With rev-vdW-DF2, we obtain for BS in No. 42 a harmonic average of the effective mass of holes over crystal directions of 0.655 m_e and a median of the energy distribution of optical transitions of 6.903 eV. As measured, BS (R-3m) has a hole mass of 0.93 m_e (in the basal plane, 295 K, micro-ARPES). Calculations on Ba2CoAuN in No. 123 with MS0 yield a ΔHf of -0.48 eV/atom.